Calculated properties

| Compound | Symmetry | Case | expt. | Functional | Remark | Volume per atom [Å³/atom] |
|---|---|---|---|---|---|---|
| PtIr5 | Cmmm | under biaxial strain of +2% in the (001) plane | - | PET-MAD-S 1.6 (machine-learned potential) | - | 15 |
| Sn4PtPd2 | C2/m | - | - | r²SCAN | - | 21 |
| MoP | P-6m2 | -3% biaxial strain in the (11-20) plane | unstrained MoP (P-6m2): volume 14.35 Å³/atom (diffraction) | r²SCAN | - | 14 |
| LiBa2AgBr6 | R3 | - | - | PBEsol | - | 30 |
| BiLi2Rb4Sb | Amm2 | - | - | HSE12 | - | 40 |
| AgTe2 | C2/c | - | - | r²SCAN | - | 27 |
| Mo3TeS2Se3 | Cm | - | - | GFN1-xTB (tight binding) | doubtful: it relaxed to a cell whose proportions differ from the given one's by over 8% | 19 |
| IrRbKCsH6 | F-43m | - | - | BEEF-vdW | - | 18 |